Simulation summary

At the LDA level, a (001)-oriented surface of tetragonal RuRh2 intermetallic (I4/mmm, #139) (slab thickness = 11.3 Å) (remark: doubtful: it includes the strain energy of another functional's geometry) shows a surface formation energy of 2.84 J m⁻². When undoped Si (open-framework Si24, Cmcm) is measured, the band gap is 1.3 eV (quasidirect). According to HSE06, a substitutional sodium atom (site 2 of 3) in open-framework silicon (Si24) (Cmcm, #63) (1 out of 36) has a calculated largest eigenvalue gap in the neighborhood of the Fermi level of 0.426 eV, a calculated HOMO-LUMO energy gap ΔE_HL of 0.426 eV, a net spin magnetisation per cell of 1 μB and a maximum atom-resolved spin moment of 0.244 μB. According to MACE-MPA-0 (machine-learned potential), orthorhombic Sc2MnRh3 intermetallic (Cmmm, #65) has a lowest zone-center optical phonon frequency (negative if imaginary) of 111.7 1/cm. At the HSE06 level, a (010)-oriented surface of orthorhombic Sc6ZnAl5 intermetallic (Cmmm, #65) (slab thickness = 21.2 Å) shows a density of electronic states g(E) within roughly 0.2 eV on either side of the Fermi level of 0.339 states/eV per atom. Experimentally, Ag2GeS3 (Cmc21) has a band gap of 1.98 eV (optical absorption edge). At the HSE06 level, orthorhombic Ag2GeS3 (Cmc21, #36) shows a calculated largest eigenvalue gap in the neighborhood of the Fermi level of 1.703 eV and a calculated HOMO-LUMO energy gap ΔE_HL of 1.703 eV. According to HSEsol, the (11-20) surface of In2GaPSb2 (P3m1) (8.7 Å film) has a calculated direct band gap of 1.455 eV. At the SevenNet-0 (machine-learned potential) level, rhombohedral magnesium gallate (R3m, #160) shows a volume of 10.7 Å^3/atom. According to PET-OMat-S (machine-learned potential), monoclinic W2Co3Pt4 intermetallic (C2/m, #12) has a volume of 14.0 Å^3/atom. At the BLYP level, a zirconium dopant on a lanthanum site in orthorhombic strontium lanthanum nickel oxide SrLaNiO4 (Cmcm, #63) (1 out of 4) (remark: doubtful: it includes the strain energy of another functional's geometry) shows a ΔE_sub of -0.02 eV. At the HSE06 level, cubic cesium lithium iron chloride Cs2LiFeCl6 (Fm-3m, #225) (remark: not the ground state) shows a calculated band gap of 2.99 eV. At the PBEsol level, tetragonal MgVCo2 intermetallic (P4/mmm, #123) shows a polycrystalline longitudinal sound velocity of 6.078 km s⁻¹, a v_t (polycrystal) of 3.335 km s⁻¹ and an elastic Debye temperature θ_D of 476.7 K. At the r2SCAN+D4 level, a (100)-oriented surface of orthorhombic LaZnAl intermetallic (Imm2, #44) (slab thickness = 9.2 Å) shows a surface formation energy of 1.27 J m⁻². At the PET-MAD-S 1.6 (machine-learned potential) level, a (001)-oriented surface of cubic barium copper silicide BaCuSi (P213, #198) (slab thickness = 9.8 Å) shows a surface formation energy of 0.80 J m⁻². According to HSEsol, a sheet of AcFBrI (R3m) (2 layers) has an electron effective mass m* of 0.51 m_e. At the HSE06 level, a (010)-oriented surface of monoclinic K2O5S2 (P21/m, #11) (slab thickness = 6.1 Å) shows a calculated direct band gap of 4.699 eV. According to PBEsol, a neutral yttrium vacancy in tetragonal yttrium iridium copper phosphide Y2Ir4CuP3 (P-4m2, #115) (40-atom supercell, referenced to the pure elements) has an E_f of 4.41 eV. According to PBEsol, tetragonal B3PTa8 (P422, #89) has a volume of 13.8 Å^3/atom. At the r²SCAN level, the (110) surface of CaPtAl4 (Cmcm) (8.1 Å film) shows a calculated band gap of 0.00 eV. According to HSE06, MgIn2Ga2 (P4/mbm) has a density of electronic states g(E) within roughly 0.4 eV on either side of the Fermi level of 0.392 states/eV per atom. According to DD-RSH-CAM, Sr substituting for Ba in Ba2UZnO6 (Fm-3m) (1 in 8) has a calculated largest eigenvalue gap in the neighborhood of the Fermi level of 5.286 eV and a calculated HOMO-LUMO energy gap ΔE_HL of 5.286 eV. At the MACE-MPA-0 (machine-learned potential) level, Ti6CoNi5 (C2/m) shows a B_0 of 147 GPa. When FePt2Ni (P4/mmm) is measured, a = 3.871, c = 3.635 Å (ferronickelplatinum). According to PBEsol, tetragonal FePt2Ni intermetallic (P4/mmm, #123) has a cell parameter a of 3.810 Å and a c lattice constant of 3.638 Å. At the PBEsol level, monoclinic zirconium niobium carbide Zr5NbC5 (C2/m, #12) shows a B_0 of 219 GPa. According to TASK, orthorhombic S5Se3Zn8 (Pmm2, #25) has a calculated largest eigenvalue gap in the neighborhood of the Fermi level of 3.023 eV and a calculated HOMO-LUMO energy gap ΔE_HL of 3.023 eV.